Computed values

| compound | symmetry | experiment | functional | enthalpy of formation [eV/atom] |
|---|---|---|---|---|
| MoCu$_{4}$Al$_{3}$ | P4/mmm | - | SevenNet-0 (machine-learned potential) | -0.16 |
| Na2ThBr5Cl | Cm | - | rVV10 | -1.99 |
| Hf$_{2}$SSe$_{2}$Te | P3m1 | - | r2SCAN+D3(BJ) | -1.48 |
| K2La2SSe3 | P3m1 | - | vdW-DF-cx | -1.98 |
| Hf$_{2}$Rh | I4/mcm | Hf2Rh (Fd-3m): formation enthalpy -201 kJ/mol (give or take 0.016) | r2SCAN | -0.59 |
| Cd$_{2}$PtO$_{4}$ | Pbam | - | HSE06 | -0.89 |
| Zr4AlN3 | Pm-3m | - | LDA | -1.15 |
| WO3 | P21/c | WO3 (monoclinic, P21/c): formation enthalpy -842.7 kJ/mol (298 K) | BEEF-vdW | -2.16 |